Calculated properties

Q: What does r2SCAN give for Zr2MnTi3Nb3Au3 (space group Cmm2)?
A: The net magnetic moment μ is 0.2 Bohr magnetons per atom.

Q: What does r2SCAN give for LiBa2TiO6 (space group Fm-3m, No. 225) (in the unit cell of LiBa2RuO6) (remark: doubtful: two programs disagree under PBEsol)?
A: The net magnetic moment μ is 0.3 Bohr magnetons per atom.

Task: estimate the rVV10+SOC result for V3S5Se (space group P3m1).
Answer: net magnetic moment μ 0.3 Bohr magnetons per atom

Task: estimate the SCAN+rVV10 result for Co4Mn3Fe (space group Im-3m, No. 229).
Answer: net magnetic moment μ 2.2 Bohr magnetons per atom

Q: What does LDA+SOC give for Zr3Ir6Fe2Co (space group C2/m)?
A: The net magnetic moment μ is 0.3 Bohr magnetons per atom.

Task: estimate the PBEsol result for SrCuO2 (space group P4/mmm, No. 123) (in the unit cell of CaCuO2).
Answer: net magnetic moment μ 0.0 Bohr magnetons per atom

Q: What does HSE06 give for MnRuBi4 (space group P2/m, No. 10) (remark: not the ground state)?
A: The net magnetic moment μ is 0.5 Bohr magnetons per atom.

Q: What does HSE06 give for Cd2Fe3Si (space group R-3m, No. 166) (+0.8% (0001) biaxial strain)?
A: The net magnetic moment μ is 1.4 Bohr magnetons per atom.

Q: What does HSE06 give for Gd6Ga2CO (space group Fm-3m)?
A: The net magnetic moment μ is 4.4 Bohr magnetons per atom.

Task: estimate the HSE06 result for CrSb2 (space group I4/mcm, No. 140).
Answer: net magnetic moment μ 1.2 Bohr magnetons per atom
Measurements on CrSb2 (I4/mcm) find a saturation moment per atom of 0.4 μB (saturation moment).

Task: estimate the LDA result for MoN2F4 (space group P-1) (+1.6% uniaxial strain along [100]).
Answer: net magnetic moment μ 0.3 Bohr magnetons per atom

Task: estimate the OFR2 result for TiNi2Pb (space group Fm-3m, No. 225) (in the unit cell of TiNi2Sn).
Answer: net magnetic moment μ 0.0 Bohr magnetons per atom

Q: What does PBEsol give for FePt5 (space group Cmmm)?
A: The net magnetic moment μ is 0.8 Bohr magnetons per atom.

Q: What does r2SCAN give for CaFe2HfO6 (space group R3, No. 146) (remark: not the ground state)?
A: The net magnetic moment μ is 1.0 Bohr magnetons per atom.

Task: estimate the PBEsol result for Sr2RuInO6 (space group Fm-3m, No. 225) (remark: not the ground state).
Answer: net magnetic moment μ 0.3 Bohr magnetons per atom

Task: estimate the MS2 result for WVS3Se (space group P3m1, No. 156) (under biaxial strain of +1.5% in the (0001) plane, other dimensions fixed).
Answer: net magnetic moment μ 0.2 Bohr magnetons per atom